{"compound": "Ga2In5P6As", "space_group": "Cm", "method": "HSE06", "calculated widest gap near the Fermi level [eV]": 1.497, "calculated gap between filled and empty levels [eV]": 1.497}
{"compound": "low-pressure Mg3BN3", "method": "LDA", "calculated widest gap near the Fermi level [eV]": 1.387, "calculated gap between filled and empty levels [eV]": 1.387}
{"compound": "AgRaSF", "space_group": "P4/nmm", "system": "Cd substituting for Ag, 1-in-8 replacement", "method": "r²SCAN", "calculated widest gap near the Fermi level [eV]": 1.545, "calculated gap between filled and empty levels [eV]": 0.000}
{"compound": "chalcopyrite SnCdP2", "space_group": "I-42d", "system": "Ca substituting for Cd, 1-in-8 replacement", "observed": "undoped SnCdP2 (I-42d): band gap = 1.17 eV", "method": "SOGGA", "calculated widest gap near the Fermi level [eV]": 0.427, "calculated gap between filled and empty levels [eV]": 0.427}
{"compound": "CuSr2O2At", "space_group": "R-3m", "system": "Cd substituting for Cu, 1-in-4 replacement", "method": "RS-DDH", "calculated widest gap near the Fermi level [eV]": 1.603, "calculated gap between filled and empty levels [eV]": 1.114, "net spin moment of the cell [μB]": 0.999, "largest spin moment on one atom [μB]": 0.175}
{"compound": "Zn2HgMgTe4", "space_group": "P3m1", "system": "neutral vacancy on the Mg sublattice, 32-atom supercell", "method": "DD-PBE0", "remark": "doubtful: the moment doesn't fit the electron count, so bands are partly filled on this k-mesh", "calculated widest gap near the Fermi level [eV]": 0.926, "calculated gap between filled and empty levels [eV]": 0.000, "net spin moment of the cell [μB]": 1, "largest spin moment on one atom [μB]": 0.241}
{"compound": "Rb2NiF5", "space_group": "P4/mmm", "method": "r2SCANh", "calculated widest gap near the Fermi level [eV]": 1.908, "calculated gap between filled and empty levels [eV]": 1.908, "largest spin moment on one atom [μB]": 0.944}
{"compound": "vacancy-ordered double perovskite Cs2TeBr6", "space_group": "Fm-3m", "system": "neutral Te vacancy, 36-atom cell", "observed": "undoped Cs2TeBr6 (Fm-3m): optical gap = 1.9 eV (powder, absorption edge)", "method": "HSE12s", "calculated widest gap near the Fermi level [eV]": 2.082, "calculated gap between filled and empty levels [eV]": 2.082}